compound, space group, system, functional, average volume per atom [Å³/atom], measured
GaYN₂, No. 156, -, LDA, 14.3, -
Al₄In₂NSb₅, No. 156, under 4.5 GPa, MACE-MPA-0 (machine-learned potential), 26.4, -
Al₂GaInN₄, No. 187, under 6 GPa, r²SCAN+D3(BJ)-ATM+SOC, 11.1, -
hexagonal SnFe₃, -, (0001) in-plane biaxial strain of -0.5%, PET-OMat-S (machine-learned potential), 13.8, unstrained SnFe3 (P63/mmc): volume 13.98 Å³/atom (diffraction)
Ga₃InSb₄, No. 115, -, PET-OMat-S+D3(BJ) (machine-learned potential), 30.3, -
In₃Au₂Sb, No. 160, -, PET-OMat-S (machine-learned potential), 25.4, -
SiO2, Pccn, -, r2SCAN, 13.6, SiO2 (P3121): volume 12.58 Å³/atom (diffraction)
TaWO4, I-4m2, -, PBEsol, 11.1, -
cubic Laves phase NaAu₂, -, uniaxially strained by -1.5% along [110], PET-OMAD-S (machine-learned potential), 19.6, unstrained NaAu2 (Fd-3m): volume 20.16 Å³/atom (diffraction)
MoCr₃O₁₂, No. 148, -, PBE, 12.5, -
InAlN2, Pna21, -, PET-OMat-S (machine-learned potential), 13.0, -
AlCuCoIr, No. 216, -, PBEsol, 12.2, -